Computed values

r2SCANh run on CaFe2O4-type strontium indium oxide finished: static permittivity = 12.9; vs measured: static permittivity 12.3 (polycrystal, 96.5% dense, microwave dielectric measurement)
r²SCAN run on CaSn2O3 (Pnma), (010) surface finished: ionization energy = 5.08 eV
r2SCAN+rVV10 run on BeCdGe₂P₄(110) surface (I4̄, #82) finished: surface energy = 1.00 J/m2
a learned potential, harmonic, on a structure that the potential relaxed and DFT didn't run on Na₃Sn₄S₈ (C2/m, #12) finished: lowest optical phonon at Γ (negative if imaginary) by a learned potential = -42 cm⁻¹, highest phonon at Γ without the LO shift by a learned potential = 290 cm⁻¹, lowest phonon among the waves that double the cell (negative if imaginary) by a learned potential = -170 cm⁻¹, most imaginary phonon (negative, or 0 if there is none) by a learned potential = -170 cm⁻¹, top of the phonon spectrum by a learned potential = 317 cm⁻¹
r2SCANh run on CsYO2 (P63/mmc) finished: electronic permittivity = 3.67, lowest optical vibration at Γ = 45 cm⁻¹, highest vibration at Γ, with the longitudinal shift = 508 cm⁻¹
r2SCAN, from the optical spectrum run on ScCoGe (Pnma, #62) finished: plasma energy of the free electrons = 1.51 eV
DD-RSH-CAM with spin-orbit coupling run on KHg₂Cl₅ (P2₁/m, #11) finished: computed band gap = 5.08 eV
r2SCAN with the gap of HSE06, with independent particles run on ordered Sc₀.₂₅Al₀.₇₅N (Amm2, #38) finished: highest principal refractive index at 532 nm = 2.25
r2SCAN+rVV10 run on Sc₃SiTe₂ (Immm, #71) finished: bulk modulus = 72 GPa
ensemble Monte Carlo (on r2SCAN's valleys corrected by HSE06) run on Mg₂ZnS₃ (Cc, #9) finished: fall of the electrons' velocity between the field of its maximum and twice that field = 22 %, maximum drift velocity of electrons = 1.73 10⁷ cm/s, field at which electrons reach 90% of their maximum velocity = 98 kV/cm, electron mobility along the field by Monte Carlo = 320 cm²/(V s), field at the electrons' peak velocity = 140 kV/cm, mean energy of electrons at 100 kV/cm = 0.129 eV
r²SCAN run on ordered ZnGe₀.₅Si₀.₅As₂ (I4̄, #82) finished: electronic permittivity by r2SCAN = 12.11
r2SCAN+rVV10 run on Ba₃Sb₂S₇(001) surface (C2/c, #15) finished: surface energy = 0.37 J/m2
G0W0 from r2SCAN run on HfNiAg (I4mm, #107) finished: lifetime of electrons at 2 eV by G0W0 = 9.6 fs, inelastic mean free path of electrons at 2 eV by G0W0 = 3.1 nm, inelastic mean free path of electrons at 5 eV by G0W0 = 0.6 nm, lifetime of holes at 2 eV by G0W0 = 7.1 fs, inelastic mean free path of holes at 2 eV by G0W0 = 0.9 nm
r²SCAN run on MgGa2SnN4 (I-42m) finished: density = 5.58 g/cm³, energy above competing phases = 43 meV/atom, cohesive energy = 4.24 eV/atom
r²SCAN run on CsAu₂In₂ (I4/mmm, #139) finished: phonon-limited resistivity at 300 K along the best direction in r2SCAN = 34.60 μΩ cm, ratio of the highest to the lowest resistivity by direction in r2SCAN = 1.98, phonon-limited resistivity at 77 K by Ziman's formula in r2SCAN = 9.62 μΩ cm, rise of the phonon-limited resistivity with temperature at 300 K in r2SCAN = 0.338 % per K, Drude lifetime of the electrons at 300 K in r2SCAN = 5.7 fs, plasma energy in r2SCAN = 4.54 eV
constrained RPA (on r2SCAN's bands without spin) run on YMoO₃ (Pnma, #62), bands: r2scan finished: repulsion U in the frontier d bands by constrained RPA = 2.8 eV, Hund's coupling J in the frontier d bands by constrained RPA = 0.30 eV, ratio U/W of the frontier d bands by constrained RPA = 1.26, ratio of the cost of moving an electron between two ions to its orbitals' spread by hopping = 1.84
r2SCAN+U run on Cu9(PO4)8 (P-1) finished: bulk modulus = 53 GPa
HSE06 run on Ag₂SnF₈ (C2/m, #12) finished: computed least direct gap = 2.67 eV
r2SCAN+rVV10 run on ordered CdTe₀.₇₅S₀.₂₅(110) surface (P4̄m2, #115) finished: surface energy = 0.45 J/m2
Boltzmann equation in r2SCAN+U, with Ag's mass set to 27 run on Ag₂CrO₂ (P3̄m1, #164), temperature: 300, mass of: Ag, mass: 27.0 (remark: without scattering by electrons or spins; metallic, and in good metals electrons carry most of the heat; the lattice part leaves out scattering by electrons, so may be too high) finished: mean lattice thermal conductivity at 300 K by the Boltzmann equation in r2SCAN+U, with one element's mass changed = 13.85 W/(m K), lattice thermal conductivity in its best direction at 300 K by the Boltzmann equation in r2SCAN+U, with one element's mass changed = 18.16 W/(m K), lattice thermal conductivity in its worst direction at 300 K by the Boltzmann equation in r2SCAN+U, with one element's mass changed = 5.22 W/(m K), ratio of the best direction's lattice thermal conductivity to the worst's at 300 K by the Boltzmann equation in r2SCAN+U, with one element's mass changed = 3.48, mean lattice thermal conductivity with one isotope of each element at 300 K by the Boltzmann equation in r2SCAN+U, with one element's mass changed = 13.95 W/(m K), lattice thermal conductivity along a at 300 K by the Boltzmann equation in r2SCAN+U, with one element's mass changed = 18.16 W/(m K)
r²SCAN run on Zr₄CoGa (P4/mcc, #124) finished: net moment = 0.00 μB/atom
r²SCAN run on MgInGaO₄(110) surface (P4₁22, #91) finished: surface energy = 1.33 J/m2
HSE06 run on GaSi₃C₃N (Pm, #6) finished: computed least direct gap = 4.22 eV, computed band gap with spin-orbit coupling = 3.60 eV
r²SCAN run on oxyvanite (trivanadium pentoxide) finished: net moment = 0.62 μB/atom